crystal, space group, system, theory, remark, result, experiment
potassium neodymium copper sulfide (KNd2CuS4), "Cmcm, no. 63", neutral sulfur monovacancy, r2SCAN+rVV10, 4f moments left out, ΔM_tot per vacancy 0.00 μ_B, -
Ca3Bi2Ge3O12, "Ia-3d, no. 230", -, "derived from HSE06, and from the study of self-trapping (r2SCAN, with the carrier's self-interaction removed), with any spin-orbit correction", -, "calculated conduction band minimum relative to the small hole polaron level, with any spin-orbit correction to E_g 2.29 eV", -
zirconium vanadium oxide (ZrVO4), "P2/c, no. 13", -, r2SCAN+U, -, ρ 5.48 g cm⁻³; energy relative to competing phases 5 meV atom⁻¹, -
Sc2SiS, "Cmcm, no. 63", -, hybrid DFT (HSE06), -, ρ 3.51 g cm⁻³; energy relative to competing phases 4 meV atom⁻¹, -
Zr6AlN, R-3, (10-11) surface, DFT (r2SCAN), -, γ_surf 1.84 J/m^2, -
Hg2In(BC4N4)3(CN)4, "P3m1, no. 156", -, HSE06+D3, -, calculated band-gap energy 6.09 eV, -
La-Pd-In compound LaPdIn4, "Cmcm, no. 63", (010) facet, DFT (r2SCAN), -, vacuum work function 4.09 eV, -
Ti-Al-Sn compound Ti5Al2Sn, "I4/mmm, no. 139", -, DFT (r2SCAN), -, ρ 5.03 g cm⁻³; energy relative to competing phases 12 meV atom⁻¹; cohesion energy 4.61 eV/atom; D(E_F) 0.71 per eV per atom, -
ordered EuIn1.5Al0.5(0001) surface, "P3m1, no. 156", -, RPBE, "on the Eu side of (0001), next to Al and Eu", "E_a(N2(g) dissociative adsorption, RPBE) 1.33 eV; DFT-RPBE N2 dissociation barrier relative to the adsorbed molecule 1.64 eV; DFT-RPBE transition state energy for dissociative chemisorption of N2 1.327 eV", -
manganese rhodium silver silicide (Mn16Rh15AgSi16), "Cm, no. 8", -, DFT (r2SCAN), -, ρ 7.37 g cm⁻³; energy relative to competing phases 22 meV atom⁻¹; cohesion energy 5.06 eV/atom; D(E_F) 0.28 per eV per atom, -
cesium copper telluride (CsCu3Te3), "Cmcm, no. 63", -, DFT (r2SCAN), -, ρ 5.56 g cm⁻³; energy relative to competing phases 31 meV atom⁻¹; cohesion energy 3.13 eV/atom; D(E_F) 0.39 per eV per atom, -
AsTeS2, P1, -, the Wannier-Mott model (on r2SCAN's masses and permittivity), by the Wannier-Mott model, calculated exciton binding energy included in the optical gap 0.08 eV, -
ordered Hg0.75Cd0.25Se, "Pmn2_1, no. 31", mercury self-interstitial, a hydrogen-like model (on r2SCAN+rVV10's band mass), a hydrogen-like estimate, donor level below the CBM (HSE06) 0.00 eV; deepest defect transition level measured from the nearer of the VBM and CBM (HSE06) 0.01 eV, -
vanadium ditelluride, "P-3m1, no. 164", -, r2SCAN+rVV10, -, mean atomic volume 25.8 A^3/atom, VTe2 (C2/m): volume = 24.47 Å³/atom (diffraction)
pyrochlore Lu2Ru2O7, -, boron at an interstitial site, DFT (r2SCAN), may include the filling of a band, binding energy E_b of one inserted B atom 0.26 eV, -
Sn23Ge8RuTe32, "Cm, no. 8", -, r2SCAN+rVV10, -, K_0 37 GPa, -